Simulation summary

Task: estimate the GFN1-xTB (tight binding) result for pyrite-type SiN<sub>2</sub> (under uniaxial strain of +1% in the [111] direction).
Answer: volume 8 Å³ per atom

Task: estimate the DFT (LDA) result for vanadium(IV) telluride (VTe<sub>2</sub>) (P-3m1) (remark: doubtful; without LO-TO splitting).
Answer: top optical phonon 290 cm⁻¹

Q: What does optB88-vdW give for Nb3 Ru1 (Fm-3m) (remark: doubtful: differences from other cells or methods may come from unequal k-meshes, smearings or other settings; without LO-TO splitting)?
A: The top optical phonon is 225 cm⁻¹.

Q: What does TASK give for Fr1 I4 Na3 (Cmmm)?
A: The mean electron mass is 0.36 electron masses.

Task: estimate the DFT-r2SCAN result for half-Heusler ScPtSb.
Answer: lattice constant a 6.357 Å, density 9.357 g/cm³ and mean distance to the nearest neighbour 2.752 Å
In the lab, it shows a = 6.312 Å (powder).

Q: What does PET-MAD-S 1.6 (machine-learned potential) give for Pb2SSe (I41/amd) (at 2 GPa)?
A: The volume is 27 Å³ per atom.

Q: What does DFT-PBEsol give for Cu2CdPbS2Se2 (C2) (+3.6% shear strain between [010] and [100])?
A: The density of states within about 0.2 eV of the Fermi level is 0.267 states/eV per atom, the energy relative to the unstrained cell is 2.480 meV/atom and the shear stress is 0.959 GPa.

Task: estimate the DFT (LDA) result for Ca3AlGa2Si2TaO14 (C2) (remark: doubtful).
Answer: hole mass (harmonic mean over directions) 3.416 m_e

Q: What does TPSS give for RuB (P-6m2)?
A: The density of states within about 0.2 eV of the Fermi level is 0.270 states/eV per atom and the mean Fermi velocity is 6.730 10⁵ m/s.

Task: estimate the GFN1-xTB (tight binding) result for B3 N2 P1 (I-4m2) (at p = 12 GPa).
Answer: lowest optical phonon at the zone centre (negative if imaginary) 328.2 cm⁻¹

Task: estimate the DFT-PBEsol result for Al1 Li1 Mg2 Se4 (I-4).
Answer: lowest optical phonon at the zone centre (negative if imaginary) 73.75 cm⁻¹, mean electronic relative permittivity 4.942, long-wavelength refractive index (mean over directions) 2.223 and birefringence (extraordinary less ordinary index) -0.006

Task: estimate the DFT-r2SCAN result for Zn2SnS4 (I-4).
Answer: hole mass (harmonic mean over directions) 0.479 m_e

Q: What does rVV10 give for C1 N2 O1 S2 (P2<sub>1</sub>2<sub>1</sub>2<sub>1</sub>) (at p = 2 GPa)?
A: The volume is 15 Å³ per atom.

Task: estimate the DFT-PBEsol result for Co1 Hf1 Ni1 Si3 (R3m) (under biaxial strain of -1% in the (0001) plane).
Answer: density of states within about 0.2 eV of the Fermi level 0.341 states/eV per atom, energy relative to the unstrained cell 2.493 meV/atom and mean in-plane stress, positive in tension -2.670 GPa

Task: estimate the GW (G₀W₀@HSE06) result for AgCu2PS4 (Pmn21) (+2.4% uniaxial strain along [010], other dimensions held).
Answer: calculated band gap 2.4 eV

Task: estimate the DFT-PBEsol result for Cs1 S1 Te1 Y1 (R3m).
Answer: energy of formation -1.6 eV per atom

Task: estimate the DFT-r2SCAN result for As1 Ge2 P3 Zn2 (C2) (remark: without LO-TO splitting).
Answer: top optical phonon 383 cm⁻¹

Task: estimate the DFT-PBEsol result for Cu2 Ge3 O8 (C2/m) (remark: not the ground state).
Answer: shear modulus (Hill average) 72.54 GPa, Young's modulus (Hill average) 187.5 GPa, highest zone-centre vibration of the computed cell 701.0 cm⁻¹, Poisson's ratio (Hill average) 0.293, longitudinal speed of sound in a polycrystal 6.516 km/s and transverse speed of sound in a polycrystal 3.527 km/s

Q: What does PET-OMAD-S (machine-learned potential) give for Mo3 Nb1 (Cmcm)?
A: The energy of formation is -0.1 eV per atom.

Q: What does DFT-HSE06 give for Pb2Sn2SeSTe2 (Pm)?
A: The volume is 30 Å³ per atom.

Task: estimate the DFT-r2SCAN result for Ag2 Al1 Ga1 O4 (P-3m1) (superlattice period 1 + 1).
Answer: highest zone-centre vibration of the computed cell 743.3 cm⁻¹

Task: estimate the DFT-r2SCAN result for Mg1 O4 Zn3 (P-4m2) (under biaxial strain of +1% in the (001) plane).
Answer: lattice constant a 3.264 Å, lattice constant c 8.931 Å, density 4.963 g/cm³, mean distance to the nearest neighbour 1.974 Å, shortest distance from O to its first shell of neighbours 1.965 Å and longest distance from O to its first shell of neighbours 1.985 Å

Q: What does r2SCAN-L give for Al1 Si1 (P2<sub>1</sub>/m)?
A: The density of states within about 0.2 eV of the Fermi level is 0.317 states/eV per atom and the mean Fermi velocity is 11.22 10⁵ m/s.

Q: What does DFT-r2SCAN give for YAgNiB2C (I-4m2)?
A: The energy of formation is -0.3 eV per atom.